Calculated properties

Crystal  Symmetry  System  lab value  Functional  Remark  Result
tetragonal AlPt  P4/mmm  -  AlPt (P213): density 12.8 g/cm³ (X-ray)  DFT-PBE  -  cell parameter a 3.223 Å; cell parameter along the c axis 2.840 Å; D_calc 12.50 g/cc; avg. NN distance r_NN 2.685 Å; minimum distance between any two atoms 2.685 Å
NbMo  Cmmm  neutral Nb-on-Mo antisite, 32-atom cell  -  DFT-PBE  -  N(E) within ~0.4 eV of E_F 0.725 states/eV per atom
Au3Ag2  Immm  (001) surface, 14.3 Å film  -  DFT-PBE  -  work function 4.05 eV
Ni  Fm-3m  -  saturation moment per atom 0.6 μB (fcc)  RPBE  -  magnetic moment 0.64 μ_B/atom
orthorhombic GePd  -  -  -  DFT-PBE  -  N(E) within ~0.4 eV of E_F 0.268 states/eV per atom
hexagonal MoSe4Ta  P-6m2  W substitutional on Mo, 1-in-4 doping, with -0.75% equibiaxial strain parallel to (0001)  -  rev-vdW-DF2  doubtful: it includes the strain energy of another functional's geometry  ΔE_sub 0.36 eV
α-cristobalite O2Si (100) surface  P41212  t_film = 10.0 Å  O2Si (amorphous): electron affinity 0.9 eV (300 K, approximate)  hybrid DFT (HSE06)  -  electron affinity χ 4.75 eV
monoclinic Al5Cu4Fe  C2/m  -  -  PET-OMat-S (machine-learned potential)  -  G_Hill 60.48 GPa; polycrystalline Young's modulus (Hill) 153.9 GPa
trigonal AsGaIn2Sb2 (11-20) surface  P3m1  t_film = 6.7 Å  -  hybrid DFT (HSE06)  -  E_vac − E_VBM 5.13 eV
Hg2SeTe  P3m1  (11-20) surface, 11.2 Å film  -  PBE+D3(BJ)  doubtful: it includes the strain energy of another functional's geometry  surface energy γ 0.24 J/m²
trigonal AsIn3P2  P3m1  -  -  DFT-PBE  -  cell parameter a 4.267 Å; cell parameter along the c axis 10.46 Å
trigonal MoSeTe  P-3m1  -  -  PBE+D3(BJ)  -  calculated E_g 0.33 eV
tetragonal HfO3Sr  -  -  HfO3Sr (Pnma): formation enthalpy -1784 kJ/mol (298 K, Kubaschewski's thermochemical tables)  DFT-PBEsol  -  heat of formation -3.48 eV atom⁻¹
monoclinic ordered PbSi1.5Ge2.5  C2  -  -  DFT-PBEsol  -  mean separation ⟨d⟩ between lead and its 4 closest neighbors 2.703 Å
monoclinic BiSbSeTe2  Pm  nanosheet, 2 monolayers  -  PET-OMat-S+D3(BJ) (machine-learned potential)  -  cleavage energy 0.38 J/m²
rhombohedral ordered Sc0.75Al0.25N  R-3m  Cd substitutional on Al, substituted fraction x = 1/4  -  DFT (r2SCAN)  -  cell parameter a 3.155 Å; cell parameter along the c axis 30.56 Å; average distance from the impurity site to the 6 nearest atoms 2.285 Å; volume change per atom 2.975 %
rhombohedral Ge2N4Si  R3m  -  -  HSEsol  -  calculated widest band gap in the vicinity of the Fermi level 3.173 eV; calculated energy separation between the highest filled and lowest empty states 3.173 eV
orthorhombic Ag2Mg (001) surface  Cmcm  t_film = 11.9 Å  -  WC  -  N(E) within ~0.2 eV of E_F 0.342 states/eV per atom
bcc Fe (111) surface  -  t_film = 8.9 Å  -  DFT-PBEsol  -  spin polarisation of the electronic states near the Fermi level 8.40 %; maximum site-projected spin moment 2.740 μB
MgZn2S3  -  (010) film, about 12 Å thick ({110} on the underlying cubic axes), with Te for the outermost S  -  PBE+D3(BJ)  -  electron affinity χ 3.24 eV
monoclinic Mo3TaW4  Pm  -  -  PET-OMat-S (machine-learned potential)  -  V/N 16.5 Å^3/atom
hexagonal diamond Si (0001) surface  -  slab thickness 9.5 Å, H-passivated  -  HSE06@PBE  -  E_vac − E_VBM 4.94 eV
rhombohedral ordered CdS0.2Se0.8 (11-20) surface  R3m  t_film = 6.5 Å  -  DFT-PBE  -  calculated E_g 1.51 eV
cubic IrS2  Pa-3  Sb substitutional on Ir, 25% Sb doping  -  optB88-vdW  -  N(E) within ~0.4 eV of E_F 0.576 states/eV per atom